Computed values

Calculations on Fe5Pt4Ni (P4/mmm) (under uniaxial strain of +0.75% in the [001] direction) with HSE06 hybrid DFT yield a calculated band gap of 0.00 eV. Calculations on Ta3Ni4 (I4/mmm) (+1.6% (110) biaxial strain, out-of-plane dimension fixed) with HSE06 hybrid DFT yield a calculated band gap of 0.00 eV. With HSE06 hybrid DFT, we obtain for TlNbF8 (Amm2) a calculated band gap of 3.34 eV. Calculations on Nb2Se3 (P21/m) (+4.5% shear strain between [001] and [010]) with HISS yield a calculated band gap of 0.00 eV. In experiments on unstrained Nb2Se3 (P21/m), the band gap is 0 eV (a metal, no gap).